With r2SCAN+rVV10, we obtain for Ba$_2$Lu$_2$O$_5$ (space group Ima2, no. 46) a ΔE$_f$ of -3.41 eV per atom.

With r2SCAN+U, we obtain for CaSnO$_3$ (calcium tin oxide) (space group Pnma, no. 62) a ΔE$_f$ of -2.59 eV per atom.

Calculations on In$_2$GeTe (space group I$\bar{4}$2d, no. 122) with HSEsol yield a ΔE$_f$ of -0.20 eV per atom.

Calculations on Sc3Ir2Cu (space group P-3m1) with r²SCAN yield a ΔE$_f$ of -0.87 eV per atom.

Calculations on Ta$_3$Te$_4$ (space group P6$_3$/m, no. 176) with r2SCAN+rVV10 yield a ΔE$_f$ of -0.35 eV per atom.

With r²SCAN, we obtain for ScMg$_2$Zn (space group F$\bar{4}$3m, no. 216) a ΔE$_f$ of -0.14 eV per atom.

With r²SCAN, we obtain for Sr$_{23}$MgZr$_4$O$_{32}$ (space group Cm, no. 8) (non-spin-polarized) a ΔE$_f$ of -3.13 eV per atom.

Calculations on FeB-type zirconium monogermanide with r²SCAN yield a ΔE$_f$ of -0.88 eV per atom.

Calculations on MgGeTeO$_6$ (space group P312, no. 149) with r2SCAN+rVV10 yield a ΔE$_f$ of -1.86 eV per atom.

With r²SCAN, we obtain for La$_2$Au$_6$Sn (space group P$\bar{3}$m1, no. 164) a ΔE$_f$ of -0.69 eV per atom.

With r2SCAN+rVV10, we obtain for Cd$_{11}$Zn$_4$PtTe$_{16}$ (space group I$\bar{4}$2m, no. 121) a ΔE$_f$ of -0.45 eV per atom.

Calculations on BaCaSi (space group Pnma) with r²SCAN yield a ΔE$_f$ of -0.54 eV per atom.

Calculations on La3ZnO (space group Imma) with r2SCAN+rVV10 yield a ΔE$_f$ of -1.38 eV per atom.

Calculations on Zn2SiO4 (space group Pbca) with HSE yield a ΔE$_f$ of -2.13 eV per atom. Experimentally, Zn2SiO4 (R-3) has a formation enthalpy of -2.4233 eV/atom (298 K).

Calculations on ZnBeO$_2$ (space group I$\bar{4}$2d, no. 122) with r²SCAN yield a ΔE$_f$ of -2.26 eV per atom.

Calculations on U$_3$Ni$_2$Si$_7$ (space group Pm, no. 6) with r²SCAN yield a ΔE$_f$ of -0.51 eV per atom.

Calculations on Ni2MnGa (space group I4/mmm) with r²SCAN yield a ΔE$_f$ of -0.39 eV per atom. In the lab, Ni2MnGa (Fm-3m) shows a formation enthalpy of -119 kJ/mol (give or take 0.04, by high-temperature direct reaction calorimetry).

With GGA-PBEsol, we obtain for Ca$_8$Y (space group I4/mmm, no. 139) a ΔE$_f$ of 0.06 eV per atom.

With r²SCAN, we obtain for Ba$_4$In$_2$Te$_2$Se$_5$ (space group P4/mbm, no. 127) a ΔE$_f$ of -1.72 eV per atom.

With r²SCAN, we obtain for alpha-Ti$_2$Be$_{17}$ a ΔE$_f$ of -0.21 eV per atom.

With r²SCAN, we obtain for Ba$_4$Pt (space group P2/m, no. 10) a ΔE$_f$ of -0.47 eV per atom.

Calculations on cubic STO (space group Pm$\bar{3}$m, no. 221) with r²SCAN yield a ΔE$_f$ of -3.45 eV per atom. In the lab, SrTiO3 (Pm-3m) shows a formation enthalpy of -1680.7 kJ/mol (298 K).

Calculations on Ba$_8$Bi$_4$O$_{17}$ (space group Cm, no. 8) with r2SCAN+rVV10 yield a ΔE$_f$ of -2.25 eV per atom.

With r²SCAN, we obtain for LaRhGa3 (space group I4mm) a ΔE$_f$ of -0.77 eV per atom.